First-principles data

hexagonal RbAlSi (P$\bar{6}$m2), keeping the CsAlSi lattice | GAM (remark: without LO-TO splitting) | top optical phonon 424 cm-1
Ti4W (I4/m) | PET-OMat-S (machine-learned potential) (remark: without LO-TO splitting) | top optical phonon 249 cm-1
tetragonal diplatinum silicide, +2.4% (100) biaxial strain, out-of-plane dimension fixed | HSE06 (remark: without LO-TO splitting) | top optical phonon 295 cm-1
CaH4O2BrCl (Cm), on the lattice of SrH4O2BrCl | PBEsol (remark: without LO-TO splitting) | top optical phonon 3475 cm-1
wurtzite-derived Mg$_{2}$PN$_{3}$, -1% (100) biaxial strain | PBEsol (remark: without LO-TO splitting) | top optical phonon 990 cm-1
rhombohedral BaV$_{2}$As$_{2}$O$_{11}$ (R$\bar{3}$m) | PBEsol (remark: without LO-TO splitting) | top optical phonon 957 cm-1
ZrSn5N8 (R-3m) | PET-MAD-S 1.6+D3(BJ) (machine-learned potential) (remark: without LO-TO splitting) | top optical phonon 777 cm-1
Ag2Cu2TiTe4 (I-42m), +1.5% biaxial strain in the (001) plane, other dimensions held | r2SCAN (remark: without LO-TO splitting) | top optical phonon 268 cm-1
tetragonal In$_{6}$ZnGeN$_{8}$ (P$\bar{4}$2m) | PET-OMAD-S (machine-learned potential) (remark: without LO-TO splitting) | top optical phonon 649 cm-1
tetragonal Hg$_{2}$AgAlS$_{4}$ (I$\bar{4}$2m) | r2SCAN (remark: without LO-TO splitting) | top optical phonon 425 cm-1
tetragonal LaAgSi (I4$_{1}$md), +1.2% (001) biaxial strain | r2SCAN (remark: without LO-TO splitting) | top optical phonon 289 cm-1
monoclinic InSb$_{3}$SeTe$_{5}$ (Pm) | r2SCAN+D3(BJ) (remark: without LO-TO splitting) | top optical phonon 179 cm-1
tetragonal TaCo$_{2}$B$_{2}$ (I4/mmm), -2.25% (110) biaxial strain, out-of-plane dimension fixed | r2SCAN (remark: without LO-TO splitting) | top optical phonon 751 cm-1
monoclinic Tl$_{3}$TeCl (C2/m) | rVV10 (remark: without LO-TO splitting) | top optical phonon 128 cm-1
tetragonal RbInTe$_{2}$ (I4/mcm) | PBEsol (remark: without LO-TO splitting) | top optical phonon 183 cm-1
Ir3Ga2Al (P4/mmm) | BEEF-vdW (remark: without LO-TO splitting) | top optical phonon 363 cm-1
monoclinic K$_{2}$TeBr$_{3}$Cl$_{3}$ (Cm) | HSE06 (remark: without LO-TO splitting) | top optical phonon 265 cm-1
trigonal MgYAlPb$_{2}$ (P3m1) | LDA (remark: without LO-TO splitting) | top optical phonon 240 cm-1
tetragonal CsCa$_{4}$P$_{2}$As (P4/mmm) | r2SCAN (remark: without LO-TO splitting) | top optical phonon 284 cm-1
2H-gallium(II) sulfide | optB88-vdW (remark: without LO-TO splitting) | top optical phonon 357 cm-1; vs observed: highest zone-centre phonon = 359.9 cm⁻¹ (β, 298 K, A1g mode, Raman)
W3MoSe2Te6 (P3m1), +2.4% uniaxial strain along [1-100] | rVV10 (remark: without LO-TO splitting) | top optical phonon 274 cm-1
triclinic BaAg$_{2}$SiS$_{3}$Se (P1) | r2SCAN (remark: without LO-TO splitting) | top optical phonon 510 cm-1
monoclinic Pb$_{2}$Sn$_{2}$HgTe$_{5}$ (Cm) | PBEsol (remark: without LO-TO splitting) | top optical phonon 151 cm-1
cubic Li$_{2}$AgSn (F$\bar{4}$3m) | HISS (remark: without LO-TO splitting) | top optical phonon 336 cm-1
hexagonal CuCo$_{5}$ (P$\bar{6}$2m) | PET-OMat-S (machine-learned potential) (remark: without LO-TO splitting) | top optical phonon 275 cm-1
trigonal Mg$_{2}$SnS$_{3}$ (P$\bar{3}$m1) | LDA (remark: without LO-TO splitting) | top optical phonon 349 cm-1
NaPtAgGe2 (I-4m2) | r2SCAN (remark: without LO-TO splitting) | top optical phonon 232 cm-1
CdI2-type silicon disulfide (P$\bar{3}$m1), uniaxial strain ε = +1.5% along [11$\bar{2}$0] | HSE06+D3(BJ) (remark: without LO-TO splitting) | top optical phonon 594 cm-1; vs observed: unstrained SiS2 (bulk chain structure of edge-sharing tetrahedra, Ibam): highest zone-centre phonon = 630 cm⁻¹ (Raman)
tetragonal TaHf$_{2}$W$_{3}$ (P4/mmm), keeping the TaNb$_{2}$W$_{3}$ lattice | PBEsol (remark: without LO-TO splitting) | top optical phonon 191 cm-1
hexagonal Ga$_{3}$As$_{2}$Sb (P6$_{3}$mc) | PBEsol (remark: without LO-TO splitting) | top optical phonon 255 cm-1
ZrNb2Si2C5 (P3m1) | HSE06 (remark: without LO-TO splitting) | top optical phonon 793 cm-1
orthorhombic Ca$_{3}$GeO (Imma), +0.75% (001) biaxial strain | MACE-MPA-0+D3(BJ) (machine-learned potential) (remark: without LO-TO splitting) | top optical phonon 357 cm-1